Computed values

Formula  Space group  Case  experimental value  Functional  Remark  Result
ZnCr2O4  I41/amd  neutral O vacancy, 28-atom cell  -  hybrid DFT (HSE06)  -  calculated maximum gap around the Fermi energy 2.772 eV; calculated gap between the highest occupied and lowest unoccupied levels 2.772 eV; M_tot per cell 0.000 μB; highest spin magnetic moment among all atomic sites 3.016 μB
monoclinic HfTiCl8  P2, no. 3  -  -  PBE+D3(BJ)  -  calculated maximum gap around the Fermi energy 2.365 eV; calculated gap between the highest occupied and lowest unoccupied levels 2.365 eV
tetragonal KMgP  P4/nmm, no. 129  -  -  DFT (PBEsol)  -  calculated maximum gap around the Fermi energy 1.760 eV; calculated gap between the highest occupied and lowest unoccupied levels 1.760 eV
SeS2  C2  neutral Li interstitial, 24-atom cell  -  r2SCAN+D3(BJ)  doubtful  calculated maximum gap around the Fermi energy 0.409 eV
anhydrite II (CaSO4)  -  neutral vacancy on the oxygen sublattice (V_O) (site 1 of 2), 48-atom cell  -  HSEsol  -  calculated maximum gap around the Fermi energy 6.984 eV; calculated gap between the highest occupied and lowest unoccupied levels 6.984 eV
trigonal Mg3Sb2  P-3m1, no. 164  -  band gap 0.82 eV (α, 298 K)  TPSS  -  calculated maximum gap around the Fermi energy 0.275 eV; calculated gap between the highest occupied and lowest unoccupied levels 0.275 eV
monoclinic TiSiO4  P2, no. 3  -  -  hybrid DFT (HSE06)  -  calculated maximum gap around the Fermi energy 5.210 eV; calculated gap between the highest occupied and lowest unoccupied levels 5.210 eV
monoclinic SnGe2SiO8  C2/m, no. 12  chlorine-on-oxygen substitution (Cl_O) (next to 2 Ge and 1 Si), 6.25% Cl  -  mBJ  -  calculated maximum gap around the Fermi energy 2.885 eV; calculated gap between the highest occupied and lowest unoccupied levels 0.000 eV
ScBiSb2Te6  -  neutral Te vacancy (site 3 of 6) in a sheet, 20-atom cell  -  hybrid DFT (HSE06)  -  calculated maximum gap around the Fermi energy 0.629 eV; calculated gap between the highest occupied and lowest unoccupied levels 0.629 eV
PtTe2  -  two-dimensional crystal  -  DFT (PBE)  -  calculated maximum gap around the Fermi energy 0.764 eV; calculated gap between the highest occupied and lowest unoccupied levels 0.764 eV
monoclinic LiAsSe2  C2/m, no. 12  -  LiAsSe2 (Cc): optical gap 1.06 eV (at an unstated temperature)  HSE06@PBE  -  calculated maximum gap around the Fermi energy 0.749 eV; calculated gap between the highest occupied and lowest unoccupied levels 0.749 eV
pyrite-type CdSe2  -  neutral oxygen interstitial (O_i), 24-atom cell  -  HSE06@PBE  -  calculated maximum gap around the Fermi energy 1.415 eV; calculated gap between the highest occupied and lowest unoccupied levels 1.415 eV
orthorhombic Sn3Si5  Amm2, no. 38  -  -  TASK  -  calculated maximum gap around the Fermi energy 0.395 eV; calculated gap between the highest occupied and lowest unoccupied levels 0.395 eV
cubic Zn4TeSe3  P-43m, no. 215  -  -  DFT (PBEsol)  -  calculated maximum gap around the Fermi energy 0.942 eV; calculated gap between the highest occupied and lowest unoccupied levels 0.942 eV
Hg2SSe  P-4m2  -  -  HSEsol  -  calculated maximum gap around the Fermi energy 0.269 eV; calculated gap between the highest occupied and lowest unoccupied levels 0.269 eV
monoclinic GaAl5P2As4  Cm, no. 8  neutral arsenic on the phosphorus site (As_P), 36-atom cell  -  HSE06@PBE  -  calculated maximum gap around the Fermi energy 2.069 eV; calculated gap between the highest occupied and lowest unoccupied levels 2.069 eV
trigonal K2PtC2  P-3m1, no. 164  neutral oxygen interstitial (O_i), 30-atom cell  -  PBE0@PBE  -  calculated maximum gap around the Fermi energy 2.164 eV; calculated gap between the highest occupied and lowest unoccupied levels 2.164 eV
monoclinic Zn2GeSiN4  Pc, no. 7  neutral silicon on the germanium site (Si_Ge), 32-atom cell  -  revTPSS  -  calculated maximum gap around the Fermi energy 2.495 eV; calculated gap between the highest occupied and lowest unoccupied levels 2.495 eV
cubic Ag3CuI4  P-43m, no. 215  -  -  GFN1-xTB (tight binding)  -  calculated maximum gap around the Fermi energy 2.650 eV; calculated gap between the highest occupied and lowest unoccupied levels 2.650 eV
trigonal HfSiC2  P3m1, no. 156  gallium-on-silicon substitution (Ga_Si) (site 1 of 2), 12.5% Ga  -  hybrid DFT (HSE06)  doubtful  calculated maximum gap around the Fermi energy 1.450 eV; M_tot per cell 1 μB
monoclinic WMo3Se2Te6  Pm, no. 6  neutral tellurium on the selenium site (Te_Se) (next to 1 Mo and 2 W), 24-atom cell  -  HSE06@PBE  -  calculated maximum gap around the Fermi energy 1.128 eV; calculated gap between the highest occupied and lowest unoccupied levels 1.128 eV
monoclinic Cd2SSe  Cm, no. 8  neutral vacancy on the sulfur sublattice (V_S) (site 1 of 3), 36-atom cell  -  DFT (PBEsol)  -  calculated maximum gap around the Fermi energy 1.311 eV; calculated gap between the highest occupied and lowest unoccupied levels 1.311 eV
SnSe2  -  bismuth-on-tin substitution (Bi_Sn) in a sheet, 14.3% Bi  -  HSE03  -  calculated maximum gap around the Fermi energy 0.942 eV; calculated gap between the highest occupied and lowest unoccupied levels 0.215 eV; M_tot per cell 1 μB; highest spin magnetic moment among all atomic sites 0.089 μB
calcite CaCO3  -  -  -  DFT (LDA)  -  calculated maximum gap around the Fermi energy 4.905 eV; calculated gap between the highest occupied and lowest unoccupied levels 4.905 eV